Neutral O_i in YAu2Al2 (I4/mmm, #139) (25 atoms per supercell, pure elements as reference) was studied in DFT (r2SCAN), where its ΔE_f equals -2.65 eV.
Measurements on Bi0.5Y0.5VO4 (alloy, I41/amd) find a band gap of 2.7 eV (diffuse reflectance onset). YBiV2O8 (I-4m2, #119) was studied in evGW0@r2SCAN, where its calculated largest energy gap near the Fermi level equals 5.106 eV and its calculated HOMO-LUMO gap equals 5.106 eV.
The (110) surface of Mg4In3Ga2 (C2/m) (8.0 Å film) was studied in DFT (r2SCAN) (remark: doubtful: the cells may differ in a second way, such as a distortion that only some of them made, so their differences needn't come from the stated change), where its surface energy per unit area equals 0.57 J m-2.
The (100) surface of ScRhCu2 (I4/mmm, #139) (7.3 Å thin film) was studied in DFT (r2SCAN), where its surface energy per unit area equals 1.89 J m-2.
Nb substituting for Ti in Ti2FePd9 (P4/mmm) (1 in 8) was studied in DFT (r2SCAN), where its unit cell dimension a equals 3.886 Å, its lattice constant c equals 11.68 Å, its mean dopant-site bond length (CN = 12) equals 2.752 Å and its atomic volume change ΔΩ/Ω_0 equals 0.317 %.
The (10-10) surface of Mg3PtGa3Ge2 (P-62m, #189) (11.7 Å thin film) was studied in DFT (r2SCAN), where its mean nearest-neighbor separation equals 2.598 Å, its height difference between the highest and lowest nuclei in the film equals 10.19 Å and its shortest interatomic contact equals 2.507 Å.
Within DFT (r2SCAN), Hg substituting for Ga (site 1 of 2) in monoclinic Ga2S3 (Cc) (1 in 16) is found to have a net μ_spin per cell of 1 Bohr magnetons and a largest atomic spin magnetic moment of 0.352 Bohr magnetons.
The (100) surface of Cu8Al3 (C2/m, #12) (11.9 Å thin film) was studied in EAM (force field), where its surface energy per unit area equals 1.58 J m-2.
Sn substituting for Si (site 1 of 2) in two-layer pseudowollastonite (CaSiO3) (C2/c) (1 in 6) was studied in TM (remark: doubtful: it includes the strain energy of another functional's geometry), where its ΔE_sub equals 5.27 eV.
Within DFT (LDA), Ni3In (Pm-3m) (remark: doubtful: the smearing may have much effect on the result) is found to have a largest atomic spin magnetic moment of 0.000 Bohr magnetons.
In the lab, BiOBr (P4/nmm) shows an ionisation energy of 5.94 eV (as-prepared powder, UPS). A freestanding sheet of matlockite-type BiOBr (2-layer) was studied in r2SCAN+D3(BJ), where its ionization potential (IP) equals 7.44 eV.
Mn_V in K2H2VOF5 (C2/c, #15) (sublattice concentration 1/4) was studied in DFT-PBEsol, where its ΔE_sub equals 1.56 eV.
Within DFT (LDA), La3Ti2N6 (I4/mmm) is found to have a calculated VBM–CBM gap of 0.00 eV.
The (010) surface of VNb2TaO8 (Imm2, #44) (3.4 Å thin film) was studied in DFT-PBEsol (remark: not the ground state), where its electronic density of states near the Fermi level (within about 0.2 eV) equals 0.384 states/eV per atom, its spin polarization ratio near the Fermi energy equals 84.51 % and its largest atomic spin magnetic moment equals 1.880 Bohr magnetons.
Within OFR2, the (110) surface of NiCu4 (I4/m, #87) (4.0 Å thin film) (remark: doubtful) is found to have an electronic density of states near the Fermi level (within about 0.2 eV) of 0.595 states/eV per atom.
Sr3Zn3Ga (P-1, #2) was studied in DFT (r2SCAN), where its electronic density of states near the Fermi level (within about 0.4 eV) equals 0.624 states/eV per atom.